Calculated properties

| Crystal | Space group | Case | Theory | Average volume per atom [Å³/atom] | experimental value |
|---|---|---|---|---|---|
| V2MoZrN4 | P-6m2, No. 187 | - | r2SCAN+rVV10 | 9.8 | - |
| ordered Mg0.5Hg0.25Zn0.25S | Cm, No. 8 | - | HSE06 | 22.7 | - |
| Rb2MgIBr3 | Immm, No. 71 | 1.5 GPa | HSE06 | 35.3 | - |
| Si5C | P2/m | -0.75% biaxial strain in the (001) plane | r²SCAN | 16.3 | - |
| GeSe2 (germanium diselenide) | Fdd2, No. 43 | (100) biaxial strain, ε = +2.4% | PET-OMat-S+D3(BJ) (machine-learned potential) | 29.9 | - |
| Nb9AsO25 | P4/n | +1.5% uniaxial strain along [110] | r²SCAN | 13.6 | - |
| CsBrCl2 (cesium dichlorobromide) | P63/mmc, No. 194 | (0001) biaxial strain, ε = +2% | HSE06 | 52.9 | - |
| FeCo2Sn | P4/mmm, No. 123 | - | MACE-MPA-0 (machine-learned potential) | 13.3 | - |
| GeTe3 | P4/mmm, No. 123 | - | SCAN+rVV10 | 28.9 | - |
| Ti4RuAu | P4/mmm, No. 123 | - | PBEsol | 15.6 | - |
| ScSb3Se4TeS | Pm, No. 6 | - | rev-vdW-DF2 | 27.2 | - |
| CsNa2As | R-3m | - | PET-OMat-S (machine-learned potential) | 36.0 | - |
| HfScRu | Pmmm, No. 47 | uniaxial strain ε = -0.75% along [010] | r²SCAN | 18.7 | - |
| LaSiO | R-3m, No. 166 | - | TM | 19.9 | - |
| TaZr2Ru4Ge2Si2 | Immm, No. 71 | - | HSE06 | 15.5 | - |
| WSSe | P3m1, No. 156 | P3m1 chemical order, 33% hetero-pairs | r2SCAN+D3(BJ) | 19.2 | - |
| Na2H4InO4Cl | P4/nmm, No. 129 | - | PBEsol | 13.1 | - |
| RuTi2O6 | P312, No. 149 | (0001) biaxial strain, ε = +1.5% | PET-OMat-S (machine-learned potential) | 10.7 | - |
| TiNi3 | R-3m, No. 166 | - | r²SCAN | 11.4 | TiNi3 (P63/mmc): volume = 11.67 Å³/atom (diffraction) |
| Ta4AlW5 | P4/mmm | +1.2% biaxial strain in the (100) plane | HSE06 | 16.7 | - |
| Te4As3PO2 | Cm, No. 8 | - | MACE-MPA-0+D3(BJ) (machine-learned potential) | 26.5 | - |
| CaRuCuSi2 | I-4m2, No. 119 | (001) biaxial strain, ε = -0.5% | r²SCAN | 16.2 | - |
| ordered RhAsTe0.75Se0.25 | R3, No. 146 | - | HSE06 | 18.9 | - |
| Hf6N6TeS2 | P-31m, No. 162 | - | r²SCAN | 15.0 | - |